{"formula": "rock-salt CsF", "sg": "Fm-3m", "experiment": "volume = 27.11 Å³/atom (diffraction)", "xc": "PBE", "volume [Å³/atom]": 28.5}
{"formula": "NaNCO", "sg": "R3m", "experiment": "volume = 13.93 Å³/atom (diffraction)", "xc": "PBEsol", "volume [Å³/atom]": 14.3}
{"formula": "alpha′-Ag3In", "sg": "Pm-3m", "case": "at 5 GPa", "experiment": "Ag3In (Pm-3m) at ambient pressure: volume = 17.79 Å³/atom (diffraction)", "xc": "PBEsol", "volume [Å³/atom]": 17.0}
{"formula": "Ca2TeSe", "sg": "No. 123", "xc": "PBE", "volume [Å³/atom]": 29.8}
{"formula": "KF", "sg": "No. 225", "experiment": "volume = 19.11 Å³/atom (diffraction)", "xc": "PET-OMat-S (machine-learned potential)", "volume [Å³/atom]": 19.9}
{"formula": "GaSc2N3", "sg": "No. 139", "xc": "SevenNet-l3i5+D3(BJ) (machine-learned potential)", "volume [Å³/atom]": 10.8}
{"formula": "GaInAg2", "sg": "No. 123", "xc": "SevenNet-0 (machine-learned potential)", "remark": "doubtful: it relaxed to a cell whose proportions differ from the given one's by over 8%", "volume [Å³/atom]": 19.4}
{"formula": "ZrTi3N4", "sg": "No. 187", "xc": "optB88-vdW", "volume [Å³/atom]": 10.2}
{"formula": "Nb2TaN3", "sg": "No. 187", "xc": "r²SCAN", "volume [Å³/atom]": 10.8}
{"formula": "AgCuRu", "sg": "P3m1", "xc": "optB88-vdW", "volume [Å³/atom]": 14.5}
{"formula": "AlTi", "sg": "No. 10", "xc": "r²SCAN", "volume [Å³/atom]": 16.1}
{"formula": "In2BP2As", "sg": "No. 119", "xc": "vdW-DF-C09", "volume [Å³/atom]": 21.3}
{"formula": "ScMg3B8", "sg": "No. 191", "xc": "PET-OMAD-S (machine-learned potential)", "volume [Å³/atom]": 9.6}
{"formula": "HfMoCO", "sg": "P3m1", "xc": "PBEsol", "volume [Å³/atom]": 11.2}
{"formula": "Heusler AlPd2Hf", "sg": "No. 225", "xc": "LDA", "volume [Å³/atom]": 15.6}
{"formula": "w-InN", "case": "+0.5% [0001] uniaxial strain", "experiment": "unstrained InN (P63mc): volume = 15.39 Å³/atom (diffraction)", "xc": "PET-OMat-S (machine-learned potential)", "volume [Å³/atom]": 16.1}